hexagonal zinc sulphide by CHGNet 0.3.0 (machine-learned potential) => arithmetic mean of the Voigt and Reuss shear moduli 22.48 GPa, aggregate Young's modulus Y (VRH) 60.68 GPa, C11 100.3 GPa, C12 48.64 GPa, C13 49.69 GPa, C33 109.4 GPa [lab value: shear modulus = 33.3 GPa (single crystal), Young's modulus = 87.3 GPa (single crystal), C11 = 131.2 GPa, C12 = 59 GPa (single crystal, ultrasonic), C13 = 50.9 GPa, C33 = 140 GPa (single crystal, ultrasonic)]